Simulation summary

Formula, Space group, System, experimental value, Method, Transverse speed of sound in a polycrystal [km/s], Elastic Debye temperature [K]
rock-salt GaN, "Fm3̄m, no. 225", -, "GaN (P63mc): transverse speed of sound 4.44 km/s (from the single-crystal elastic constants); GaN (wurtzite, P63mc): Debye temperature 600 K", DFT-PBE, 4.432, 684.4
NiZn, P4/mmm, on the lattice of PdZn, -, DFT-PBEsol, 2.253, 310.9
TiSiO₄, "Cmmm, no. 65", -, -, DFT-PBEsol, 5.935, 939.8
diamond-cubic Ge, "Fd3̄m, no. 227", -, "transverse speed of sound 3.26 km/s, Debye temperature 360 K (approximate value)", DFT-PBEsol, 3.009, 348.4
In₃AlGa₂P₆, "P31m, no. 157", -, -, DFT-r2SCAN, 3.156, 367.6
YTaO₄, "Cmmm, no. 65", -, -, DFT-PBEsol, 3.374, 476.3
zinc-blende Sn₀.₅Ge₀.₅, -, -, -, GFN1-xTB (tight binding), 2.009, 220.5
K₂LiSb, "Cmcm, no. 63", -, -, PBE+U, 1.862, 186.1
TaAl, "Cmmm, no. 65", -, -, DFT-r2SCAN, 2.598, 339.6
4H-SiC, P63mc, -, "Debye temperature 1300 K (4H, 300 K); SiC (phase not stated): transverse speed of sound 7.54 km/s (ceramic, armour-grade tile, density 3.152 g/cm3, ultrasonic)", SevenNet-0 (machine-learned potential), 6.214, 938.4
InBPSb, "R3m, no. 160", -, -, DFT-PBEsol, 2.940, 349.2
beta-SrSi2, I41/amd, -, "SrSi2 (P4332): Debye temperature 380 K (polycrystal, from elastic constants, quoted from Hashimoto et al.)", DFT-PBEsol, 3.384, 397.2
TaMo, "Cmmm, no. 65", -, -, DFT-r2SCAN, 2.332, 305.8
Si, "Ia3̄, no. 206", -, "Debye temperature 517 K (polycrystal, calorimetric, low-temperature heat capacity); Si (Fd-3m): transverse speed of sound 5.41 km/s", DFT (LDA), 5.065, 639.8
Ba3ZrSn2O9, P4/mmm, -, -, DFT-PBEsol, 3.747, 510.8
In3AlAs4, Pmm2, -, -, r²SCAN+D3(BJ), 2.500, 278.2
ordered Zr₀.₅Ti₀.₅Si, "Pmmm, no. 47", -, -, DFT-PBE, 2.683, 354.6
ordered Mg₀.₂₅Hg₀.₅Zn₀.₂₅Se, "C2, no. 5", -, -, SevenNet-l3i5 (machine-learned potential), 1.600, 176.2
HfTiNbN₃, "Cmmm, no. 65", -, -, MACE-MPA-0 (machine-learned potential), 3.520, 530.4
TaN, "P6̄m2, no. 187", -, -, DFT (LDA), 4.143, 624.3
face-centered cubic Cu, -, -, "transverse speed of sound 2250 m/s (polycrystal, ultrasonic), Debye temperature 310 K (fcc, X-ray diffraction)", DFT-r2SCAN, 2.503, 371.1
ordered Mg₀.₂₅Cd₀.₂₅Zn₀.₅O, "Amm2, no. 38", -, -, DFT-PBE, 2.439, 339.5
YScSi₂O₇, "C2/c, no. 15", "ordered, space group C2, 33% unlike pairs", -, MACE-MPA-0 (machine-learned potential), 4.120, 588.8
Al₃PAs₂, "P3m1, no. 156", -, -, DFT-r2SCAN, 3.789, 446.7